Ta3NbRe2 (P4/mmm) by HISS (remark: without LO-TO splitting) -> highest optical phonon frequency at Γ 253 cm-1
CaAu₂GeS₄ (I222, No. 23) by GGA-PBEsol (remark: doubtful: it relaxed to a cell whose proportions differ from the given one's by over 8%; without LO-TO splitting) -> highest optical phonon frequency at Γ 371 cm-1
MgGaAl (I4mm, No. 107) by HSE06 hybrid DFT (remark: without LO-TO splitting) -> highest optical phonon frequency at Γ 254 cm-1
CaCoAlSi₂ (I-4m2, No. 119) by HSE06 hybrid DFT (remark: without LO-TO splitting) -> highest optical phonon frequency at Γ 445 cm-1
ZrV₂N (P4/nmm, No. 129) by r2SCAN meta-GGA (remark: without LO-TO splitting) -> highest optical phonon frequency at Γ 518 cm-1
Sr₂ThCu₂S₅ (C2/m, No. 12) by GGA-PBEsol (remark: without LO-TO splitting) -> highest optical phonon frequency at Γ 349 cm-1
BeCd₂ZnS₄ (R3m, No. 160), -2.4% uniaxial strain along [11-20] by r2SCAN meta-GGA (remark: without LO-TO splitting) -> highest optical phonon frequency at Γ 610 cm-1
Hg₂Zn₃Se₄Te (R3m, No. 160), +1% biaxial strain in the (0001) plane by Stillinger-Weber (force field) (remark: without LO-TO splitting) -> highest optical phonon frequency at Γ 313 cm-1
Cd₅S₂Se₂Te (R3m, No. 160) by GGA-PBEsol (remark: without LO-TO splitting) -> highest optical phonon frequency at Γ 240 cm-1
Mg₂Sc₂Ir₄B (I4/mmm, No. 139) by GGA-PBEsol (remark: without LO-TO splitting) -> highest optical phonon frequency at Γ 680 cm-1
B1 scandium nitride, +1.5% uniaxial strain along [111] by HSE06 hybrid DFT (remark: without LO-TO splitting) -> highest optical phonon frequency at Γ 302 cm-1 [lab value: ScN (Fm-3m): highest zone-centre phonon = 340.7 cm⁻¹ (film, spectroscopic ellipsometry)]
Al5P2AsN2 (I-4m2) by GGA-PBEsol (remark: without LO-TO splitting) -> highest optical phonon frequency at Γ 602 cm-1
TaSiC₂ (P6₃mc, No. 186) by GGA-PBEsol (remark: without LO-TO splitting) -> highest optical phonon frequency at Γ 711 cm-1
L10 iron platinum by MACE-MPA-0 (machine-learned potential) (remark: without LO-TO splitting) -> highest optical phonon frequency at Γ 198 cm-1
In₄AlP₃As₂ (R3m, No. 160) by r2SCAN meta-GGA (remark: without LO-TO splitting) -> highest optical phonon frequency at Γ 433 cm-1
CdBe₃Se₃Te (R3m, No. 160) by r2SCAN meta-GGA (remark: without LO-TO splitting) -> highest optical phonon frequency at Γ 532 cm-1
CrGe2 (P6222) by r2SCAN meta-GGA (remark: without LO-TO splitting) -> highest optical phonon frequency at Γ 292 cm-1
IrPSe (P2₁3, No. 198) by HSE06 hybrid DFT (remark: without LO-TO splitting) -> highest optical phonon frequency at Γ 431 cm-1
RuCu₃Ni₂ (P3m1, No. 156) by GGA-PBEsol (remark: without LO-TO splitting) -> highest optical phonon frequency at Γ 280 cm-1
ZnCd₃Te₄ (P3m1, No. 156) by PET-OMAD-S+D3(BJ) (machine-learned potential) (remark: without LO-TO splitting) -> highest optical phonon frequency at Γ 191 cm-1
Ta₅V (P4/mmm, No. 123), +3% uniaxial strain along [110] by rev-vdW-DF2 (remark: without LO-TO splitting) -> highest optical phonon frequency at Γ 205 cm-1
ScInGa₂N₄ (I-4, No. 82), on the lattice of YInGa2N4 by GGA-PBEsol (remark: without LO-TO splitting) -> highest optical phonon frequency at Γ 573 cm-1
LiLaSTe (P3m1, No. 156) by GGA-PBEsol (remark: without LO-TO splitting) -> highest optical phonon frequency at Γ 364 cm-1
RhPt (I4₁/amd, No. 141) by PET-OMat-S (machine-learned potential) (remark: without LO-TO splitting) -> highest optical phonon frequency at Γ 208 cm-1
Ga₂BiSbO₈ (Immm, No. 71) by MACE-MPA-0 (machine-learned potential) (remark: without LO-TO splitting) -> highest optical phonon frequency at Γ 690 cm-1
HfTiRu₂ (Fm-3m, No. 225), -1.2% biaxial strain in the (001) plane by GGA-PBEsol (remark: without LO-TO splitting) -> highest optical phonon frequency at Γ 248 cm-1
SrRu₂Si₂ (I4/mmm, No. 139) by HSE06 hybrid DFT (remark: without LO-TO splitting) -> highest optical phonon frequency at Γ 408 cm-1
Zr4Cd (I4/mmm) by HSE06 hybrid DFT (remark: without LO-TO splitting) -> highest optical phonon frequency at Γ 200 cm-1
RbCsPdC2 (P3m1) by GGA-PBEsol (remark: without LO-TO splitting) -> highest optical phonon frequency at Γ 1842 cm-1
PoCl (C2/m, No. 12), +1.5% biaxial strain in the (001) plane by rVV10 (remark: without LO-TO splitting) -> highest optical phonon frequency at Γ 208 cm-1
ZnSiSb₂ (I-42d, No. 122), +1% biaxial strain in the (100) plane by HSE06 hybrid DFT (remark: without LO-TO splitting) -> highest optical phonon frequency at Γ 346 cm-1
RhBr₃ (rhodium(III) bromide) (C2/m, No. 12), at 4 GPa by HSE06+D3 (remark: without LO-TO splitting) -> highest optical phonon frequency at Γ 282 cm-1